Simulation summary

compound  space group  case  functional  remark  result  experiment
Bi$_{2}$SeS  R3m  -  PBEsol  -  lowest optical phonon at the zone centre (negative if imaginary) 35.52 cm⁻¹  -
SrSn$_{3}$O$_{4}$  P$\bar{6}$2c  -  HSE06  -  computed band gap 2.39 eV  -
Ag$_{2}$WSe$_{4}$  I$\bar{4}$2m  -  PET-OMat-S (machine-learned potential)  doubtful: it includes the strain energy of another functional's geometry  formation energy -0.23 eV/atom  -
InSiTe$_{3}$  P$\bar{3}$1m  -1.6% uniaxial strain along [1-100]  MACE-MPA-0+D3(BJ) (machine-learned potential)  without LO-TO splitting  highest zone-center phonon frequency 493 cm-1  -
SnGe$_{5}$Si$_{2}$  Cmm2  +4.5% biaxial strain in the (001) plane, other dimensions held  r2SCAN  without LO-TO splitting  highest zone-center phonon frequency 352 cm-1  -
Nb3MoRu2  Cmmm  -  PET-MAD-S 1.6 (machine-learned potential)  -  formation energy -0.29 eV/atom  -
chalcopyrite copper indium sulfide  -  +3% biaxial strain in the (001) plane  PET-MAD-S 1.6 (machine-learned potential)  -  volume 21.5 Å³/atom  unstrained CuInS2 (I-42d): volume = 21.04 Å³/atom (diffraction)
NbVAu$_{2}$  P4/mmm  -0.75% biaxial strain in the (110) plane  PBEsol+DMFT  -  computed band gap 0.00 eV  -